Simulation summary

* AgAlSe2 (space group Ibam): DFT (r2SCAN) calculated band gap E$_g$ 2.02 eV [measured: AgAlSe2 (I-42d): band gap 2.55 eV]
* ReMo$_3$S$_8$ (space group Imm2): HSE06+D3(BJ) calculated band gap E$_g$ 0.00 eV
* La$_2$Li$_2$HfZrPt$_4$ (space group C222): HSEsol+SOC calculated band gap E$_g$ 0.00 eV
* Ta$_2$IrNi$_8$ (space group C2/m), +1.5% (001) biaxial strain: hybrid DFT (HSE06) calculated band gap E$_g$ 0.00 eV
* ordered PtSe$_{1.6}$Te$_{0.4}$ (space group P3m1): hybrid DFT (HSE06) calculated band gap E$_g$ 0.00 eV
* VSn$_4$S$_6$Se$_4$ (space group P3m1): hybrid DFT (HSE06) calculated band gap E$_g$ 0.00 eV
* PtAg (space group R$\bar{3}$m), pressurized to 2.5 GPa: DFT-PBEsol calculated band gap E$_g$ 0.00 eV
* AuAgSn4 (space group R-3m): DFT (r2SCAN) calculated band gap E$_g$ 0.00 eV
* Pt$_3$S$_5$Se (space group R3), fixed Mo$_3$S$_5$Se cell: TPSS calculated band gap E$_g$ 0.89 eV
* Hg$_4$Zn$_2$SeTe$_5$ (space group Cm): hybrid DFT (HSE06) calculated band gap E$_g$ 0.38 eV
* L12 Pt3Ag (space group Pm-3m), +0.5% uniaxial strain along [110]: DFT (LDA) calculated band gap E$_g$ 0.00 eV
* Hf$_4$AlC$_3$ (space group P6$_3$/mmc): hybrid DFT (HSE06) calculated band gap E$_g$ 0.00 eV
* Tl$_2$CuAuI$_6$ (space group I4/mmm): TASK calculated band gap E$_g$ 0.71 eV
* TeO$_2$H$_2$ (space group P4/mmm): r2SCAN+D3(BJ) calculated band gap E$_g$ 0.00 eV
* Pt$_3$AgZn$_2$ (space group P4/mmm): DFT-PBEsol calculated band gap E$_g$ 0.00 eV
* C$_7$H$_5$Br$_2$NO$_2$ (space group P$\bar{1}$), +2% [010] uniaxial strain, lateral dimensions fixed: HSE06+D3(BJ) calculated band gap E$_g$ 3.69 eV
* Mg$_2$Co$_3$Ga (space group R$\bar{3}$m): AM05 calculated band gap E$_g$ 0.00 eV
* Sc$_2$CoRh$_3$Sn$_2$ (space group Fmmm), uniaxially strained by +1.5% along [100]: HSE12s calculated band gap E$_g$ 0.00 eV
* Sc2AlNbO7 (space group Cm): optPBE-vdW calculated band gap E$_g$ 4.04 eV
* CSi$_4$ (space group I4$_1$/amd): DFT-PBEsol calculated band gap E$_g$ 0.00 eV [measured: Si0.8C0.2 (alloy, amorphous): band gap 2.0 eV (film, plasma-deposited from SiH4 and C2H4)]
* Cu$_2$In$_3$Bi$_2$ (space group C2/m), fixed Cu$_2$In$_3$Sn$_2$ cell: DFT (r2SCAN) calculated band gap E$_g$ 0.00 eV
* WCl$_3$Br (space group C2/m), pressurized to 1 GPa: HSE06+D3 calculated band gap E$_g$ 1.13 eV
* In3TeS2 (space group P-3m1): HSE06+D3(BJ) calculated band gap E$_g$ 0.00 eV
* Ga2Se2Te (space group I41md), +1.5% biaxial strain in the (001) plane, other dimensions held: r2SCANh calculated band gap E$_g$ 2.67 eV